DFT results

Q: What does DFT-HSE06 give for MnAs4 (C2/m)?
A: The computed band gap E_g is 0.0 eV.

Q: What does DD-r2SCANH with spin-orbit coupling give for LaAsO3 (P2_1/c)?
A: The computed band gap E_g is 5.7 eV.

Task: estimate the DFT-HSE06 result for Li6V2O7 (P-1).
Answer: computed band gap E_g 3.0 eV

Task: estimate the DD-RSH-CAM result for ErSF (P4/nmm) (remark: 4f levels left out).
Answer: computed band gap E_g 2.7 eV

Task: estimate the DFT-HSE06 result for double perovskite Sr2InTaO6.
Answer: computed band gap E_g 5.9 eV
In the lab, it shows a band gap of 3.84 eV (powder, diffuse reflectance).

Task: estimate the PBE0 result for La6TaO12 (P-1).
Answer: computed band gap E_g 2.8 eV

Q: What does HSE06+D3 give for Na2TiBr6 (R-3)?
A: The computed band gap E_g is 2.6 eV.

Task: estimate the DFT-HSE06 result for ordered GeTe0.875S0.125 (R3m).
Answer: computed band gap E_g 0.6 eV

Task: estimate the r2SCAN+rVV10 result for Cu2CdGeTeS3 (Cm).
Answer: computed band gap E_g 0.5 eV

Task: estimate the DD-r2SCANH with spin-orbit coupling result for ordered In0.5Al0.5N (Pna2_1).
Answer: computed band gap E_g 3.3 eV
Measurements on In0.5Al0.5N (alloy, wurtzite, P63mc) find an optical gap of 2.56 eV (film, sputtered on sapphire, degenerate n-type 10^20-10^21 cm-3, Burstein-Moss shifted).

Q: What does r2SCAN+rVV10 give for Nb3AlC2 (P6_3/mmc)?
A: The computed band gap E_g is 0.0 eV.

Q: What does DFT-HSE06 give for NaLuGeO4 (Pnma)?
A: The computed band gap E_g is 5.5 eV.

Q: What does DFT-HSE06 give for K2UTeO7 (P2_1/c)?
A: The computed band gap E_g is 4.0 eV.

Q: What does DFT-HSE06 give for Mg2SeS (R-3m)?
A: The computed band gap E_g is 2.9 eV.

Q: What does r2SCAN+rVV10 give for K4SeCl2 (I4_1/amd)?
A: The computed band gap E_g is 2.6 eV.

Task: estimate the DFT-HSE06 result for wurtzite silicon carbide.
Answer: computed band gap E_g 3.2 eV
Experimentally, it has a band gap of 3.3 eV (2H, indirect).